First-principles data

A two-dimensional crystal of GeBi2Te4 was studied in PBEsol (remark: doubtful), where its CBM depth below vacuum equals 4.81 eV.
When unstrained NbP (I41md) is measured, the highest zone-centre phonon is 391 cm⁻¹ (single crystal, Raman at room temperature). Within PBEsol, NbP (I41md) (+0.5% biaxial strain in the (001) plane) (remark: without LO-TO splitting) is found to have a maximum zone-center phonon frequency (no LO-TO splitting) of 390 cm^-1.
Within rSCAN, a two-dimensional crystal of CdI2 is found to have a CBM depth below vacuum of 3.83 eV.
Within GFN1-xTB (tight binding), BAl3As4 (Pm) is found to have an atomic volume of 19.3 Å3/atom.
Within AM05, ZnSiO3 (C2/m) (uniaxial strain ∥ [010]: -1.5%) (remark: doubtful) is found to have a hole conductivity effective mass (directional harmonic mean) of 1.209 m₀.
Within PET-OMat-S (machine-learned potential), AlGa2BAs4 (R3m) (remark: without LO-TO splitting) is found to have a maximum zone-center phonon frequency (no LO-TO splitting) of 613 cm^-1.
Mg2Cd3O5 (Imm2) was studied in optB88-vdW, where its atomic volume equals 14.9 Å3/atom.
Within PBE, Ruddlesden-Popper SnBa2O4 (-1.2% isotropic strain within the (001) plane) (remark: without LO-TO splitting) is found to have a maximum zone-center phonon frequency (no LO-TO splitting) of 600 cm^-1.
Cd2SeTe (P3m1) was studied in LAK, where its lowest zone-center optical phonon frequency (negative if imaginary) equals -45.97 cm^-1.
When Zn2AgAu (Fm-3m) is measured, the volume is 15.60 Å³/atom (diffraction). Within PBE, Heusler Zn2AgAu is found to have an atomic volume of 16.1 Å3/atom.
Within revTPSS, NbZrO4 (Pmmn) (remark: doubtful) is found to have an electronic density of states near the Fermi level (within about 0.4 eV) of 0.501 states/eV per atom.
Within r2SCAN+rVV10, PbSb2Te4 (R-3m) is found to have a computed E_gap of 0.33 eV.
Within PBEsol, Ti2HfSr3O9 (Cmmm) (-1% isotropic strain within the (001) plane) is found to have a strain energy per atom of 3.433 meV/atom and a mean biaxial stress (tension positive) of -4.211 GPa.
Within MACE-MPA-0 (machine-learned potential), ZnSiN2 (P3m1) is found to have a shear modulus (VRH average) of 87.13 GPa, an aggregate Young's modulus Y (VRH) of 222.3 GPa, a stiffness matrix element C11 of 289.1 GPa, a stiffness matrix element C12 of 105.1 GPa, a stiffness matrix element C13 of 76.15 GPa and a stiffness matrix element C33 of 401.6 GPa.
Within PET-OMat-S (machine-learned potential), Al6NbMo (C2/m) is found to have a ΔE_f of -0.35 eV per atom.
When Cu (Fm-3m) is measured, the volume is 11.83 Å³/atom (diffraction). Within vdW-DF, hcp Cu (P6_3/mmc) is found to have an atomic volume of 12.7 Å3/atom.
Within PBE, Zn3Mg2O5 (R3m) (P = 4 GPa) is found to have a relative volume change of -2.987 %.
Within LDA, ZnAuH2 (P4/mmm) is found to have an electronic density of states near the Fermi level (within about 0.2 eV) of 0.140 states/eV per atom.
Within HSE06@PBE, PtSnHf2S8 (P2/m) (uniaxial strain ∥ [100]: -0.8%) is found to have a computed E_gap of 1.50 eV.
As2P5I3 (Cm) (P = 8 GPa) was studied in r2SCAN+D4, where its computed E_gap equals 0.00 eV.
In experiments on Sn (Fd-3m), the C11 is 69 GPa (semiconducting form), the C12 is 29.3 GPa (gray tin) and the C44 is 36.2 GPa (gray tin, 300 K). In experiments on Sn (I41/amd), the shear modulus is 18.4 GPa (cast). In experiments on Sn (tetragonal (white tin), I41/amd), the Young's modulus is 53 GPa. Within r²SCAN, diamond cubic Sn is found to have an electronic density of states near the Fermi level (within about 0.2 eV) of 0.030 states/eV per atom, a shear modulus (VRH average) of 25.34 GPa, an aggregate Young's modulus Y (VRH) of 63.54 GPa, a stiffness matrix element C11 of 66.86 GPa, a stiffness matrix element C12 of 31.13 GPa and a stiffness matrix element C44 of 32.02 GPa.
TiNbO4 (I-4m2) was studied in HSE06, where its magnetic moment equals 0.15 Bohr magnetons per atom.
Measurements on SiC (3-layer polytype, F-43m) find a highest zone-centre phonon of 795 cm⁻¹ (Raman). Within PBEsol, SiC (P3m1) (remark: without LO-TO splitting) is found to have a maximum zone-center phonon frequency (no LO-TO splitting) of 925 cm^-1.
Within PBEsol, AuTlNP (R3m) (P = 3 GPa) is found to have a density of states at the Fermi energy of 0.570 states/eV per atom.